Simulation summary

We ran HSE on chalcopyrite zinc tin nitride [I-42d] (external pressure of 7.5 GPa) and found that its calculated energy band gap is 1.37 eV. When Y3Ru2Ni [P4/mmm] is calculated with HSE (remark: without LO-TO splitting), the highest phonon wavenumber at q = 0 (without LO–TO splitting) is 222 cm⁻¹. When NaLi2BiI6 [R3] is calculated with GGA-PBEsol (remark: without LO-TO splitting), the highest phonon wavenumber at q = 0 (without LO–TO splitting) is 222 cm⁻¹. When AlZr<sub>2</sub>Au<sub>3</sub> [P4/mmm] is calculated with r²SCAN (remark: doubtful), the DOS within ~0.2 eV of E<sub>F</sub> is 0.708 states/eV per atom, the c-axis Drude plasma frequency is 4.639 eV and the ρλ along the c-axis is 16.93 10⁻¹⁶ Ω m². When Fe<sub>4</sub>Ag<sub>5</sub> [I4/mmm] (same cell size and shape as Fe<sub>4</sub>Pt<sub>5</sub>) is calculated with GGA-PBEsol (remark: without LO-TO splitting), the highest phonon wavenumber at q = 0 (without LO–TO splitting) is 290 cm⁻¹. When AgBSe<sub>2</sub> [C2/c] is calculated with r²SCAN, the hole effective mass (harmonic mean over directions) is 0.635 m_e and the highest Γ-point phonon frequency of the simulation cell is 717.9 cm⁻¹. We ran SevenNet-0 (machine-learned potential) on ZnO (zinc monoxide) [P3m1] (remark: without LO-TO splitting) and found that its highest phonon wavenumber at q = 0 (without LO–TO splitting) is 528 cm⁻¹. In experiments on ZnO (P63mc), the highest zone-centre phonon is 552 cm⁻¹ (the silent B1 mode, at 10 K, by inelastic neutron scattering, on a single crystal). We ran r2SCAN+rVV10+SOC on K2Pt3Te4 [Fmmm] (remark: doubtful: it relaxed to a cell whose proportions differ from the given one's by over 8%) and found that its formation energy per atom is -0.59 eV/atom. When HfW<sub>2</sub>NbSi<sub>4</sub> [Pm] is calculated with HSE (remark: doubtful: it includes the strain energy of another functional's geometry), the formation energy per atom is -0.38 eV/atom. When Ag2InSn3 [Fmm2] is calculated with GGA-PBEsol, the incompressibility is 68 GPa. When KAuS<sub>3</sub> [C2/c] is calculated with mBEEF, the formation energy per atom is -0.57 eV/atom. We ran r²SCAN on ordered Sn<sub>0.25</sub>Si<sub>0.75</sub> [Pmmn] (remark: without LO-TO splitting) and found that its highest phonon wavenumber at q = 0 (without LO–TO splitting) is 497 cm⁻¹. We ran rVV10 on ScInS3 [P21/m] and found that its atomic volume is 25.1 Å³/atom. When Al$_2$LuO$_6$Y [R$\bar{3}$] is calculated with DD-RSH-CAM, the calculated energy band gap is 8.10 eV. When GaPTe<sub>3</sub>Se [P1] is calculated with GGA-PBEsol, the atomic volume is 29.4 Å³/atom. We ran GGA-PBEsol on CaInAl [P-62m] (remark: without LO-TO splitting) and found that its highest phonon wavenumber at q = 0 (without LO–TO splitting) is 253 cm⁻¹.